First-principles data

When rhombohedral NaMg2As2 (R-3m) is calculated with rev-vdW-DF2, the calculated density is 3.150 g/cc, the ⟨dNN⟩ is 2.703 Å, the unit-cell parameter a is 4.470 Å and the average distance from the Mg site to its 3 nearest neighbors is 2.601 Å.
When trigonal TiSiC2 (P3m1) is calculated with DFT-r2SCAN, the lowest q = 0 optical phonon frequency ν_opt (minus sign if imaginary) is 68.59 1/cm, the average high-frequency dielectric constant is 11.28 and the directionally averaged long-wavelength refractive index is 3.359.
We ran GFN1-xTB (tight binding) on hexagonal boron nitride (P-6m2) (+1% biaxial strain in the (0001) plane) (remark: without LO-TO splitting) and found that its highest phonon wavenumber at q = 0 (without LO–TO splitting) is 1196 1/cm. As measured, unstrained BN (hexagonal, AA' stacking, P63/mmc) has a highest zone-centre phonon of 1366 cm⁻¹ (Raman spectroscopy).
When monoclinic YSc2AlN4 (P2/m) is calculated with PET-MAD-S 1.6+D3(BJ) (machine-learned potential), the E_f is -1.87 eV per atom.
When tetragonal LiCuO (I4/mmm) is calculated with DFT-PBE, the calculated density is 4.104 g/cc, the ⟨dNN⟩ is 1.895 Å, the unit-cell parameter a is 8.502 Å, the lattice constant c is 3.873 Å and the average distance from the Cu site to its 2 nearest neighbors is 1.858 Å. Experimentally, LiCuO (I4/mmm) has a = 8.514, c = 3.809 Å (diffraction).
When GaAl2P2As (Imm2) is calculated with r2SCAN+D3(BJ), the calculated band-gap energy is 1.79 eV.
When Hf3AlC2 MAX phase is calculated with r2SCAN+SOC, the density of electronic states g(E) within roughly 0.4 eV on either side of the Fermi level is 0.227 states/eV per atom.
When demicheleite-(I) (BiSI) (Pnma) (-4.5% uniaxial strain along [100]) is calculated with r2SCAN+D3(BJ), the average volume per atom is 30.5 Å³/atom. In experiments on unstrained BiSI (Pnma), the volume is 29.62 Å³/atom (diffraction).
We ran vdW-DF-C09 on hexagonal In2TeSe (P6_3mc) (remark: doubtful: the gap is so narrow that the bands may be crossed or inverted) and found that its calculated minimum direct energy gap is 0.064 eV.
We ran MACE-MPA-0 (machine-learned potential) on orthorhombic TaW3C2N2 (Pmm2) (+2% biaxial strain in the (001) plane, other dimensions held) and found that its E_strained − E_unstrained is 19.42 meV atom⁻¹ and its average of the two in-plane principal stresses (tension taken as positive) is 14.24 GPa.
We ran PET-MAD-S 1.6+D3(BJ) (machine-learned potential) on trigonal Ga2TeSe (P3m1) and found that its G_Hill is 18.28 GPa, its aggregate Young's modulus Y (VRH) is 45.28 GPa, its highest Gamma-point phonon wavenumber of the calculated cell is 304.9 1/cm and its E − E(P-6m2 order, 30% unlike pairs) is 1.982 meV atom⁻¹.
When rhombohedral Si7C3Ge4 (R3m) (-2% biaxial strain in the (0001) plane) is calculated with DFT (LDA), the density of electronic states g(E) within roughly 0.4 eV on either side of the Fermi level is 0.166 states/eV per atom.
We ran DFT-PBEsol on cubic Sc3AlN4 (Pm-3m) and found that its average volume per atom is 10.6 Å³/atom.
We ran DFT-PBE on orthorhombic LiCuInS3 (Imm2) (at 4.5 GPa) and found that its density of electronic states g(E) within roughly 0.2 eV on either side of the Fermi level is 0.373 states/eV per atom.
When tetragonal RbAgO (I4/mmm) (on the lattice of CsAgO) is calculated with DFT-PBEsol (remark: doubtful), the hole eff. mass (directional harmonic avg.) is 4.118 m0.
We ran AM05 on rhombohedral PbZnTe2 (R3m) (on the lattice of HgZnTe2) and found that its calculated band-gap energy is 0.22 eV.